DD-RSH-CAM gives SrCuSF [P4/nmm] a calculated E_gap of 4.0 eV. Experiment gives it a band gap of 3.1 eV.
GGA-PBEsol gives tetragonal ordered Zr₁.₅Hf₀.₅Cu [P4/mmm] an average DOS within approximately ±0.2 eV of the Fermi level of 1.014 states/eV per atom, an isotropic shear modulus μ (Hill approximation) of 37.64 GPa, a Young's modulus E in the Hill approximation of 102.1 GPa, a stiffness matrix element C11 of 163.2 GPa, a stiffness matrix element C12 of 77.45 GPa and a stiffness matrix element C13 of 110.9 GPa.
RS-DDH predicts that RhPS [P213] has a calculated E_gap of 1.9 eV.
GGA-PBEsol gives tetragonal SbSc₂Te [P4/mmm] an atomic volume of 24 A^3/atom.
MACE-MPA-0 (machine-learned potential) gives rhombohedral La₂PtRh₃ [R-3m] a compression modulus of 134 GPa.
MS-B86bl gives tetragonal Fe₃MoSi₂ [P4/mmm] (+0.8% uniaxial strain along [001]) an atomic volume of 11 A^3/atom.
GGA-PBEsol gives SrCa3Ag6In2 [Pm] an average DOS within approximately ±0.4 eV of the Fermi level of 0.525 states/eV per atom, an isotropic shear modulus μ (Hill approximation) of 17.67 GPa, a Young's modulus E in the Hill approximation of 47.78 GPa, a maximum phonon frequency at Γ (simulation cell) of 180.1 cm⁻¹, an alloy formation enthalpy from the Cm parent compounds Sr₂Ag₃In and Ca₂Ag₃In of 3.770 meV/atom and a Voigt-Reuss-Hill Poisson ratio ν_VRH of 0.352.
r²SCAN gives hexagonal GaPtZn₂ [P6₃/mmc] a resistivity ρ at 300 K of 13 micro-ohm cm.
r²SCAN gives monoclinic Ag₂HgSe₃SiTe [Cm] (+1.5% biaxial strain in the (001) plane) (remark: without LO-TO splitting) an ω_max(Γ) of 392 cm⁻¹.
MACE-MPA-0 (machine-learned potential) predicts that trigonal CaO₆Ru₂ [P-31m] has an atomic volume of 13 A^3/atom.
LDA+SOC gives trigonal Cd₂RaSb₂ [P-3m1] an average DOS within approximately ±0.2 eV of the Fermi level of 0.039 states/eV per atom.
r²SCAN+SOC gives tetragonal BaGaSnZn₂ [I4mm] an average DOS within approximately ±0.2 eV of the Fermi level of 0.321 states/eV per atom.
LDA predicts that CdAs2 [I4122] has an atomic volume of 24 A^3/atom.
HISS predicts that orthorhombic Ge₃Y [Cmcm] (remark: without LO-TO splitting) has an ω_max(Γ) of 265 cm⁻¹.
PET-OMat-S+D3(BJ) (machine-learned potential) predicts that InAl5AsSb5 [P3m1] has an isotropic shear modulus μ (Hill approximation) of 27.57 GPa, a Young's modulus E in the Hill approximation of 70.64 GPa, a stiffness matrix element C11 of 96.55 GPa, a stiffness matrix element C12 of 35.91 GPa, a stiffness matrix element C13 of 29.01 GPa and a stiffness matrix element C33 of 103.1 GPa.
r²SCAN predicts that trigonal ordered In₀.₅Ga₀.₅P [P3m1] (at 0.5 GPa) has an atomic volume of 23 A^3/atom.
GGA-PBEsol predicts that tetragonal Ag₂HgS₄Si [I-42m] has a calculated minimum direct band gap of 0.564 eV.
GGA-PBEsol gives orthorhombic As₂BaMnNi [F222] an atomic volume of 20 A^3/atom.
MACE-MPA-0 (machine-learned potential) gives tetragonal N₄Ta₂VZr [P4mm] (remark: not the ground state) a compression modulus of 304 GPa.
r²SCAN gives monoclinic GeMoO₂ [C2/m] (-3% biaxial strain in the (010) plane, other dimensions held) an average DOS within approximately ±0.2 eV of the Fermi level of 0.310 states/eV per atom, a mean magnitude of the group velocity on the Fermi surface of 6.731 10⁵ m/s, an elastic strain energy of 26.21 meV/atom and an average of the two in-plane principal stresses (tension taken as positive) of -13.59 GPa.
HSE gives tetragonal ordered Ta₂Ge₀.₅Si₀.₅ [I422] (on the lattice of Hf4GeSi) an average DOS within approximately ±0.2 eV of the Fermi level of 0.442 states/eV per atom.
r²SCAN predicts that LT-GePtTi (-3% biaxial strain in the (110) plane) has an elastic strain energy of 31.07 meV/atom and an average of the two in-plane principal stresses (tension taken as positive) of -9.977 GPa.
PBEsol+SOC gives Ti2Al3Ag3 [Pm] (remark: doubtful: the cells may differ in a second way, such as a distortion that only some of them made, so their differences needn't come from the stated change) an average DOS within approximately ±0.4 eV of the Fermi level of 0.587 states/eV per atom.
r²SCAN predicts that Y2IrAgC [P4/mmm] has an atomic volume of 19 A^3/atom.